Calculations on CsOsBr6 (R-3m) with BLYP yield a mean atomic volume of 40.9 Å³ per atom.
With r2SCAN+D3(BJ), we obtain for monoclinic C7H3F2N (P21/m, monoclinic) (pressurized to 1 GPa) a mean atomic volume of 10.5 Å³ per atom. Measurements on C7H3F2N (P21/m) at ambient pressure find a volume of 11.80 Å³/atom (172 K, diffraction).
Calculations on orthorhombic SnGa4Sb2Te (Fmm2, orthorhombic) with Hartree-Fock yield a mean atomic volume of 31.0 Å³ per atom.
Calculations on tetragonal Cd2CuIr4Mn (P4/mmm, tetragonal) with GAM (remark: doubtful) yield a mean atomic volume of 15.8 Å³ per atom.
Calculations on rhombohedral Co3Ru2Si10 (R-3m, rhombohedral) with r²SCAN yield a mean atomic volume of 13.4 Å³ per atom.
Calculations on orthorhombic CoTa (Pmma, orthorhombic) with SevenNet-l3i5 (machine-learned potential) yield a mean atomic volume of 14.4 Å³ per atom.
With GGA-PBEsol, we obtain for hexagonal Ni6Ge2Si (P-62m, hexagonal) a mean atomic volume of 11.3 Å³ per atom.
With HSE, we obtain for tetragonal CuAuPd6 (P4/mmm, tetragonal) (uniaxially strained by +1.2% along [001]) a mean atomic volume of 14.9 Å³ per atom.
With GGA-PBEsol, we obtain for tetragonal Al5Ti4Rh (P4/mmm, tetragonal) a mean atomic volume of 15.3 Å³ per atom.
Calculations on In2PAs (Pm) with GFN1-xTB (tight binding) yield a mean atomic volume of 27.3 Å³ per atom.
With PBEsol+D3, we obtain for rhombohedral Na2CsAs (R3m, rhombohedral) a mean atomic volume of 35.4 Å³ per atom.
With PET-OMat-S (machine-learned potential), we obtain for triclinic CuCo2VZr2 (P-1, triclinic) a mean atomic volume of 14.7 Å³ per atom.
Calculations on tetragonal Au6Ba2SiGe (P4mm, tetragonal) (pressurized to 2 GPa) with r²SCAN yield a mean atomic volume of 22.6 Å³ per atom.
Calculations on monoclinic ZnHg3Cd2S6 (Cm, monoclinic) (pressurized to 4 GPa) with MACE-MPA-0+D3(BJ) (machine-learned potential) yield a mean atomic volume of 23.2 Å³ per atom.
Calculations on monoclinic Mo3Zr4 (C2/m, monoclinic) with PET-OMat-S (machine-learned potential) yield a mean atomic volume of 19.3 Å³ per atom.
Calculations on rhombohedral Zn3Mg4O7 (R-3m, rhombohedral) (pressurized to 2 GPa) with GGA-PBEsol yield a mean atomic volume of 9.4 Å³ per atom.
With HSE, we obtain for rhombohedral AuRbF6 (R-3, rhombohedral) a mean atomic volume of 17.0 Å³ per atom.
Calculations on cubic HfPbS3 (Pm-3m, cubic) with HSE yield a mean atomic volume of 24.0 Å³ per atom. Experiment gives HfPbS3 (Pnma) a volume of 23.40 Å³/atom (diffraction).
With GGA-PBEsol, we obtain for hexagonal SrLi4CS (P-6m2, hexagonal) a mean atomic volume of 17.3 Å³ per atom.
Calculations on orthorhombic N (C2221, orthorhombic) (pressurized to 1 GPa) with DFT-LDA yield a mean atomic volume of 15.4 Å³ per atom.
Calculations on rhombohedral GeZrO3 (R3m, rhombohedral) with MACE-MPA-0 (machine-learned potential) yield a mean atomic volume of 15.1 Å³ per atom.
Calculations on hexagonal GaW3C2 (P63/mmc, hexagonal) with GGA-PBEsol yield a mean atomic volume of 12.2 Å³ per atom.
With optPBE-vdW, we obtain for LaVS4 (I41/a) a mean atomic volume of 24.2 Å³ per atom.
With r²SCAN, we obtain for trigonal Eu2H3Cl (P-3m1, trigonal) (biaxially strained by +2.4% in the (0001) plane) a mean atomic volume of 16.3 Å³ per atom.